Measurements on unstrained ZnSe (F-43m) find a volume of 22.76 Å³/atom (diffraction). At the DFT (r2SCAN) level, cubic ZnSe (uniaxially strained by -0.5% along [110]) shows a volume of 22.7 Å³/atom.
At the AM05 level, tetragonal Mg2Pd3Zn (P4/mmm) shows a density of states within about 0.2 eV of the Fermi level of 0.278 states/eV per atom.
At the DFT-LDA level, beta-GaS (applied [1-100]–[11-20] shear of +3.38%) shows a lowest optical phonon at the zone centre (negative if imaginary) of 23.40 cm⁻¹.
At the DFT (PBEsol) level, cubic CsNa2As (Fm-3m) (remark: doubtful: two programs disagree under PBEsol) shows a Poisson's ratio (Hill average) of 0.411.
According to hybrid DFT (HSE06), rhombohedral Li2TlAsI6 (R-3) (uniaxially strained by -1% along [0001]) has a calculated band gap of 2.60 eV.
According to DFT-LDA, In7Pb2 (P-31m) has a density of states within about 0.4 eV of the Fermi level of 0.436 states/eV per atom and a highest zone-centre vibration of the computed cell of 109.6 cm⁻¹.
According to DFT (r2SCAN), monoclinic CdSbO2I (P21/m) has a lowest optical phonon at the zone centre (negative if imaginary) of 41.42 cm⁻¹.
At the OFR2 level, rhombohedral V2Nb2MoWP6 (R3) shows a formation energy of -0.80 eV/atom.
At the DFT-LDA level, MoPt (P4/mmm) shows a volume of 14.6 Å³/atom.
At the MACE-MPA-0 (machine-learned potential) level, cubic CaYPdAg (F-43m) shows a longitudinal speed of sound in a polycrystal of 3.760 km/s, a transverse speed of sound in a polycrystal of 1.936 km/s and an elastic Debye temperature of 226.5 K.
According to HSEsol, cubic HfRuIrAl (F-43m) (uniaxially strained by +1% along [111]) has a volume of 14.9 Å³/atom.
At the rev-vdW-DF2 level, orthorhombic Nb8Ga (Fmmm) shows a density of states within about 0.2 eV of the Fermi level of 0.927 states/eV per atom.
According to PET-OMat-S (machine-learned potential), tetragonal LaCu2HgSi (I4mm) has a bulk modulus of 86 GPa.
At the DFT (r2SCAN) level, NaHf2N3 (P-3m1) shows a static dielectric constant of 32.8.
According to DFT-LDA, dolomite-type CdMgC2O6 (R-3) has a formation energy of -2.03 eV/atom.
According to DFT (r2SCAN), rhombohedral Mg3Pb4S7 (R-3m) (+2.25% axial strain along [0001] at fixed cross-section) (remark: without LO-TO splitting) has a highest zone-center phonon of 327 cm-1.